First-principles data

In3AlTe4 (Cmcm) by LDA (remark: doubtful: it includes the strain energy of another functional's geometry) -> enthalpy of formation -0.25 eV/atom
CaAl4O7 (calcium dialuminate) (C2/c) by WC (remark: doubtful: it includes the strain energy of another functional's geometry) -> enthalpy of formation -3.07 eV/atom [experimental value: formation enthalpy -4025.8 kJ/mol, or -3.4771 eV/atom (298 K)]
alpha-germanium selenide, ultrathin sheet, number of layers: 1 by PET-OMat-S (machine-learned potential) (remark: doubtful: it includes the strain energy of another functional's geometry) -> enthalpy of formation -0.20 eV/atom
ScGa2N3 (Cmc2_1) by PBEsol -> enthalpy of formation -0.94 eV/atom
GeSSe (P3m1) by r2SCAN+D3(BJ) -> enthalpy of formation -0.24 eV/atom
LiZn (Pm-3m) by PBEsol -> enthalpy of formation -0.11 eV/atom
NbWS4 (C2/m) by r2SCAN+rVV10 -> enthalpy of formation -1.12 eV/atom
romarchite (tin monoxide) by MACE-MPA-0 (machine-learned potential) (remark: doubtful: it includes the strain energy of another functional's geometry) -> enthalpy of formation -1.39 eV/atom [experimental value: formation enthalpy -285.8 kJ/mol, or -1.481 eV/atom (298 K, Barin thermochemical tables)]
SnGe2O6 (C2) by PBE -> enthalpy of formation -1.38 eV/atom
Y4O4TeSe (Cmmm) by PBE -> enthalpy of formation -3.03 eV/atom
HfZr (C2/m) by PBE -> enthalpy of formation 0.00 eV/atom
Ta2PdS6 (C2/m), ultrathin sheet, number of layers: 1 by LDA (remark: doubtful: it includes the strain energy of another functional's geometry) -> enthalpy of formation -1.02 eV/atom
Cu2As (P4/nmm) by LDA (remark: doubtful: it includes the strain energy of another functional's geometry) -> enthalpy of formation 0.06 eV/atom
Pt4Te5S3, ultrathin sheet by PBE -> enthalpy of formation -0.33 eV/atom
HfZrO4 (P21) by MACE-MPA-0 (machine-learned potential) -> enthalpy of formation -3.63 eV/atom
LaYCo4Au4As4 (Pm) by PBEsol -> enthalpy of formation -0.35 eV/atom